First-principles data

At the r2SCAN level, 1T-platinum(IV) sulfide (+4.5% shear strain between [11-20] and [0001]) (remark: doubtful) shows an electron effective mass of 0.30 m_0.
At the PBEsol level, V4Mn5 in I4/mmm shows an average volume per atom of 11.3 Å³ per atom.
At the HSE06 level, double perovskite Sr2AlTaO6 in Fm-3m (+1% biaxial strain in the (110) plane) shows a calculated band-gap energy of 4.70 eV.
According to vdW-DF-cx, WRh2Al in P4/mmm (+1% biaxial strain in the (100) plane) has a calculated band-gap energy of 0.00 eV.
At the HSE06+BSE level, SiBr4 in C2/c (at 8 GPa) shows a lowest direct exciton binding energy of 0.959 eV, an energy of the lowest optically active exciton of 4.682 eV and an index of refraction at 589 nm (excitons included) of 2.146.
According to PBEsol+D3, TePCl in P3m1 (on the lattice of TeAsCl) has a compression modulus of 28 GPa.
According to LDA, V2AlB2 in Cmmm (on the lattice of Mn2AlB2) has a N(E) within ~0.2 eV of EF of 0.917 states/eV per atom, a near-EF spin polarization of -0.03 % and a maximum atom-resolved spin moment of 0.091 Bohr magnetons.
According to MACE-MPA-0 (machine-learned potential), RbK4AuAs2 in R-3m has a compression modulus of 17 GPa.
According to DD-RSH-CAM+SOC, Sr3Bi2S4Te2 in R-3m has a calculated band-gap energy of 0.81 eV.
At the r2SCAN+rVV10 level, beta-Cr2N in P-31m shows an average volume per atom of 9.4 Å³ per atom. In the lab, it shows a volume of 9.97 Å³/atom (diffraction).
At the MACE-MPA-0 (machine-learned potential) level, UAsTe in P4/nmm (+4.5% biaxial strain in the (001) plane) (remark: without LO-TO splitting) shows a highest-frequency Γ mode without LO–TO splitting of 150 cm⁻¹.
According to r2SCAN+D3(BJ), W2MoReSe8 in Imm2 (+3% biaxial strain in the (010) plane) has a calculated band-gap energy of 0.00 eV.
According to PET-OMat-S (machine-learned potential), Ti4CrMoNi2 in P4/mmm (remark: without LO-TO splitting) has a highest-frequency Γ mode without LO–TO splitting of 279 cm⁻¹.
According to GFN1-xTB (tight binding), NbCo3Si4 in R3 (remark: without LO-TO splitting) has a highest-frequency Γ mode without LO–TO splitting of 425 cm⁻¹.
According to PET-OMat-S (machine-learned potential), Ga2Te2ClBr in P-1 (P-1 order with 100% unlike pairs) (remark: doubtful: it includes the strain energy of another functional's geometry) has a ΔE relative to the Cm configuration of -0.293 meV/atom.
At the PBEsol+DMFT level, Ba2Ag2Pd2Sb3 in I-4m2 shows a largest persistent d-electron local moment in the paramagnet of 0.006 Bohr magnetons, a maximum equal-time d-shell moment of 0.598 Bohr magnetons and a mass enhancement m*/m of 1.005.
According to rev-vdW-DF2, GeBiSbTe4 in Cm (-3.6% biaxial strain in the (100) plane) has an average volume per atom of 31.0 Å³ per atom.
According to PBE0, Ba2AlGeP in P21/m (on the lattice of Ba2AlSnP) has a calculated band-gap energy of 1.46 eV.
At the r2SCAN+rVV10 level, NiCu in P3m1 (at 2 GPa) shows a magnetization M of 0.28 μ_B/atom.
According to HSE06, WN2 in R-3m has an elastic tensor component C13 of 301.6 GPa, an elastic tensor component C33 of 503.0 GPa, an elastic tensor component C44 of 173.5 GPa, a Poisson's ratio νH in the Hill approximation of 0.417, a longitudinal sound velocity vl (polycrystalline) of 6.016 km s⁻¹ and a transverse elastic wave velocity in the polycrystal of 2.264 km s⁻¹.
According to LDA, Ge2Ga2S5 in P-3m1 (-2.4% biaxial strain in the (0001) plane) has an average volume per atom of 17.7 Å³ per atom.
At the LDA level, B2SbAs in Cm (Cm order with 50% unlike pairs) (remark: doubtful: it includes the strain energy of another functional's geometry) shows an energy difference ΔE with respect to the Cm arrangement having 44% dissimilar-atom pairs of -5.522 meV/atom.
According to r2SCAN, Zr6CAs in R-3 has a formation energy of -0.47 eV/atom.
According to r2SCAN+rVV10+SOC, C4H6N2S2Sn in Pmmn (at 2 GPa) has an average volume per atom of 12.1 Å³ per atom. Experimentally, C4H6N2S2Sn (Pmmn) at ambient pressure has a volume of 13.92 Å³/atom (174 K, diffraction).
At the GAM level, CH2N4 in P1 shows a calculated Eg^dir of 5.233 eV.
At the PBEsol+DMFT level, Zr3PdNiCuAl3 in P-6 (-0.75% biaxial strain in the (11-20) plane) shows a largest persistent d-electron local moment in the paramagnet of 0.030 Bohr magnetons, a maximum equal-time d-shell moment of 0.997 Bohr magnetons and a mass enhancement m*/m of 1.017.
At the PET-MAD-S 1.6 (machine-learned potential) level, Ba2Ag3Se2P2 in I4/mmm (remark: without LO-TO splitting) shows a highest-frequency Γ mode without LO–TO splitting of 411 cm⁻¹.
At the r2SCAN level, fluorite calcium fluoride (+1% uniaxial strain along [111], other dimensions held) shows a calculated band-gap energy of 7.97 eV. As measured, unstrained CaF2 (Fm-3m) has a band gap of 12.1 eV (bulk).
According to PET-OMat-S (machine-learned potential), CeLi2In in P4/mmm (+3% shear strain between [001] and [100]) has a strain energy of 1.947 meV/atom and a shearing stress of 0.925 GPa.
According to r2SCAN, Mn2CoSi3 in Cmmm (+1.5% uniaxial strain along [100]) has an average volume per atom of 13.5 Å³ per atom.
At the HSE06 level, Sn2SSe in R3m shows a calculated band-gap energy of 0.59 eV.
According to PBEsol+DMFT, NbW2MoS8 in Pmm2 (+2.4% shear strain between [001] and [100]) has a calculated band-gap energy of 0.00 eV.